When BaGa2GeS6 in P1 is calculated with derived from HSE06, and from the study of self-trapping (r2SCAN, with the carrier's self-interaction removed), with any spin-orbit correction, the calculated separation of the self-trapped hole level from the CBM (any SOC correction included in the gap) is 2.69 eV.
We ran r2SCAN on Li2Cd3O4 in R-3m and found that its compression modulus is 128 GPa.
We ran r2SCANh on Ga24Ge5O46(CO2) in P2/m and found that its calculated energy band gap is 3.21 eV.
When CdI2 in I-42d is calculated with HSE06, the calculated lowest direct bandgap is 3.35 eV and the bandgap calculated with spin–orbit coupling (SOC) is 3.00 eV. In experiments on CdI2 (P63mc), the smallest direct gap is 3.8 eV (at an unstated temperature, by optical reflectivity, on a single crystal) and the band gap is 3.2 eV (an indirect gap, at an unstated temperature, by optical absorption, on a single crystal).
We ran r2SCAN on Sc2Zr3Ge4 in Pnma and found that its mean atomic volume is 19.8 Å^3/atom.
We ran HSE06 on AgZn2InTe4 in I-4 and found that its calculated lowest direct bandgap is 1.33 eV and its bandgap calculated with spin–orbit coupling (SOC) is 1.05 eV.
We ran r2SCAN+rVV10 on La2Ga4O9 in Pbam and found that its calculated energy band gap is 3.50 eV.
We ran HSE06 on GeSiTe3 in P-31m and found that its magnetic moment per atom is 0.00 μB per atom.
We ran r2SCAN on the point defect v_{O}⁰ in RbNb4O6 in P4/mmm (O-rich conditions) and found that its defect formation enthalpy ΔHf is 5.04 eV.
We ran r2SCAN+rVV10 on LuBiTe3 (0001) in R-3m and found that its ionization potential (IP) is 6.31 eV.
When Bi3AlS6 in Cmc2_1 is calculated with r2SCAN+rVV10, the modulus of elasticity in shear is 20 GPa and the Young's modulus is 54 GPa.
When Rb2O2 in Immm is calculated with r2SCAN, the heat of formation is -1.12 eV per atom. Measurements on it find a formation enthalpy of -472 kJ/mol (298 K).